Crystal  Space group  System  Theory  Remark  Result  experiment
In₆PSb₅  C222  at 1 GPa  r2SCAN meta-GGA  -  lattice constant a 6.403 Å; lattice constant b 19.18 Å; lattice constant c 6.405 Å; density 5.610 g/cm³; mean distance to the nearest neighbour 2.716 Å; shortest distance from In to its first shell of neighbours 2.594 Å  -
AgAu₂PSe₄  I222  at 1.5 GPa  HISS  -  computed smallest direct gap 1.913 eV  -
HfSn₂  Cmcm  -2.25% biaxial strain in the (001) plane  HISS  -  lowest optical phonon at the zone centre (negative if imaginary) 64.44 cm⁻¹  -
Mg₂Ti₄CN  P-3m1  -  GGA-PBEsol  -  computed band gap 0.00 eV  -
B1 indium arsenide  -  -  HISS  -  volume 22.5 Å³ per atom  InAs (F-43m): volume = 27.79 Å³/atom (diffraction)
HfPdGeSi  Pmn2₁  -  GGA-PBEsol  -  lowest optical phonon at the zone centre (negative if imaginary) 76.30 cm⁻¹  -
HfZr₂SiO₈  P-42m  -  HSE06 hybrid DFT  -  computed smallest direct gap 5.551 eV  -
MoRu₃Al₂  P4/mmm  -  DFT-LDA  -  density of states within about 0.2 eV of the Fermi level 0.648 states/eV per atom  -
Y3ZnAl2  P4/mmm  -  r2SCAN meta-GGA  -  volume 23.2 Å³ per atom  -
Sc4As3Se  Pm-3m  -  r2SCAN meta-GGA  -  resistivity at 300 K 18.3 μΩ cm  -
Zr₂PtS₃Se₃  P3m1  -  rVV10  without LO-TO splitting  highest zone-center phonon frequency 312 cm⁻¹  -
MgCd3SeTe3  R3m  +3.6% shear strain between [11-20] and [0001]  r2SCAN meta-GGA  without LO-TO splitting  highest zone-center phonon frequency 256 cm⁻¹  -